As measured, CaRbF3 (Pm-3m) has a = 4.452 Å.
Q: What does r²SCAN+D4 give for CaRbF3 (space group #221)?
A: The lattice constant a is 4.442 Å.